{"formula": "CaMnO₄Se", "sg": "C2, monoclinic", "xc": "r²SCAN+U", "V/N [Å³/atom]": 14.8}
{"formula": "Ti4Te5", "sg": "P63/mmc", "xc": "r²SCAN+rVV10", "V/N [Å³/atom]": 23.6}
{"formula": "L12 Mn3Sb", "sg": "Pm-3m", "xc": "r2SCAN meta-GGA", "V/N [Å³/atom]": 16.3}
{"formula": "Nb₃Te₄Ti₂", "sg": "C2/m, monoclinic", "case": "NSP calculation", "xc": "r2SCAN meta-GGA", "V/N [Å³/atom]": 21.9}
{"formula": "TaFeSi", "sg": "Pnma", "xc": "DFT (PBEsol)", "V/N [Å³/atom]": 13.0}
{"formula": "HfTa2Sn3", "sg": "Amm2", "xc": "r2SCAN meta-GGA", "V/N [Å³/atom]": 20.8}
{"formula": "Mn2CoZn", "sg": "P4/mmm", "xc": "r2SCAN meta-GGA", "V/N [Å³/atom]": 13.0}
{"formula": "STe₂Y₂", "sg": "Pnma, orthorhombic", "xc": "r²SCAN+rVV10", "V/N [Å³/atom]": 27.0}
{"formula": "Br₁₀CoEr₆", "sg": "P1̄, triclinic", "xc": "r²SCAN+rVV10", "V/N [Å³/atom]": 29.2}
{"formula": "Mo₂Os₅Th₃", "sg": "R3̄m, rhombohedral", "xc": "r2SCAN meta-GGA", "V/N [Å³/atom]": 18.8}
{"formula": "Mg10Mn2V3O15", "sg": "Cm", "xc": "r²SCAN+U", "V/N [Å³/atom]": 9.7}
{"formula": "lithium pertechnetate", "sg": "P1̄, triclinic", "xc": "r2SCAN meta-GGA", "V/N [Å³/atom]": 14.2}
{"formula": "CoTa2O6", "sg": "Pbcn", "xc": "r²SCAN+U", "V/N [Å³/atom]": 11.4, "measured": "CoTa2O6 (P42/mnm): volume 11.43 Å³/atom (diffraction)"}
{"formula": "BiSbSe₄", "sg": "I4₁/acd, tetragonal", "xc": "r²SCAN+rVV10", "V/N [Å³/atom]": 29.9}
{"formula": "Bi₂CuInO₆", "sg": "P1̄, triclinic", "xc": "HSE06+D3", "V/N [Å³/atom]": 12.7}
{"formula": "HfMo₂O₅", "sg": "P1̄, triclinic", "xc": "r2SCAN meta-GGA", "V/N [Å³/atom]": 12.6}
{"formula": "BaAu3GaS4", "sg": "P21/c", "xc": "r2SCAN meta-GGA", "V/N [Å³/atom]": 25.7}
{"formula": "arsenopyrite-type RuSSb", "xc": "r²SCAN+rVV10", "V/N [Å³/atom]": 18.3}
{"formula": "spinel sodium wolframate", "xc": "r²SCANh", "V/N [Å³/atom]": 13.3, "measured": "volume 13.59 Å³/atom (298 K, diffraction)"}
{"formula": "P₅Pd₃Ru", "sg": "P2₁/c, monoclinic", "xc": "r²SCAN+rVV10", "V/N [Å³/atom]": 15.6}
{"formula": "Cu4O3", "sg": "I41/amd", "xc": "r²SCAN+rVV10", "V/N [Å³/atom]": 11.7, "measured": "volume 12.09 Å³/atom (diffraction)"}
{"formula": "HfZr4C4", "sg": "P-1", "xc": "r2SCAN meta-GGA", "V/N [Å³/atom]": 14.5}
{"formula": "C₃Nb₃Y", "sg": "Pm3̄m, cubic", "xc": "r2SCAN meta-GGA", "V/N [Å³/atom]": 13.8}
{"formula": "NbS₆V", "sg": "Pm, monoclinic", "xc": "r²SCAN+rVV10", "V/N [Å³/atom]": 18.5}